| crystal | space group | system | theory | remark | result | experiment |
|---|---|---|---|---|---|---|
| Re₃S₃SeTe₂ | Cm, no. 8 | - | r²SCAN+D3(BJ) | - | highest spin moment of any atom 0.598 Bohr magnetons | - |
| ZnSnSb2 | I-42d | -3% biaxial strain in the (110) plane | HSE06 hybrid DFT | - | calculated smallest direct gap 0.506 eV; E(ε) − E(0) 18.19 meV per atom; direction-averaged in-plane stress σ_ip (positive for tension) -3.135 GPa | unstrained ZnSnSb2 (I-42d): band gap 0.4 eV |
| Sn₂Cd₂MgO₅ | Cm, no. 8 | - | HISS | - | average electron effective mass 0.56 m0 | - |
| alpha-YSF | P4/nmm, no. 129 | - | GW (G0W0@HSE06) | - | calculated E_gap 3.00 eV | - |
| NaTl₂SbO₄ | I4̄, no. 82 | - | DFT (PBEsol) | doubtful | direction-averaged hole mass m_h (harmonic mean) 4.749 m0 | - |
| Nb₄C₃P | R3̄m, no. 166 | - | PET-OMat-S (machine-learned potential) | - | formation energy from the elements -0.57 eV atom⁻¹ | - |
| CuLuO₃ | Pm3̄m, no. 221 | - | r2SCAN meta-GGA | - | Poisson's ratio from the Hill-averaged bulk and shear moduli 0.308; longitudinal acoustic velocity (polycrystalline average) 6.058 km s⁻¹; aggregate shear-wave velocity V_S 3.191 km s⁻¹; Debye temperature Θ_D from the average sound velocity 487.3 K | - |
| CSe2 | P42/mnm | started as P42/mnm | r2SCAN meta-GGA | - | calculated E_gap 2.39 eV | - |
| SnFeRuZr | P4̄3m, no. 215 | - | r2SCAN meta-GGA | - | crystallographic density D_x 9.620 g/cm^3; avg. NN distance r_NN 2.717 Å; a-axis length 6.327 Å | - |
| Ni2Pd4Cu3Sn3 | P3m1 | at 6 GPa | r2SCAN meta-GGA | - | a-axis length 4.318 Å; cell length c 10.60 Å; crystallographic density D_x 10.57 g/cm^3; avg. NN distance r_NN 2.558 Å; shortest center-to-vertex distance in the Pd coordination polyhedron 2.552 Å; longest Pd bond length in the first coordination shell 3.219 Å | - |
| C₈H₁₀N₂O₆ | P1, no. 1 | - | DFT-LDA | - | calculated smallest direct gap 2.747 eV | - |
| ZnAu₅ | P6̄2m, no. 189 | - | OFR2 | - | average DOS within approximately ±0.2 eV of the Fermi level 0.276 states/eV per atom | - |
| CoMoGe | Pnma, no. 62 | at a pressure of 2 GPa | r2SCAN meta-GGA | - | a-axis length 6.104 Å; unit-cell edge length b 3.685 Å; cell length c 6.984 Å; crystallographic density D_x 9.620 g/cm^3; avg. NN distance r_NN 2.386 Å; shortest center-to-vertex distance in the Mo coordination polyhedron 2.563 Å | - |
| kesterite-type Cu₂ZnGeSe₄ | - | - | PET-OMat-S (machine-learned potential) | - | volume 22.5 Å³ per atom | Cu2ZnGeSe4 (I-42m): volume 21.73 Å³/atom (diffraction) |
| C28H16N2 | C2/c | at 1.5 GPa | DD-RSH-CAM | - | calculated E_gap 3.01 eV | - |
| C10H8Br2F2N2Pd | P-1 | - | r²SCAN+rVV10 | - | calculated smallest direct gap 2.627 eV | - |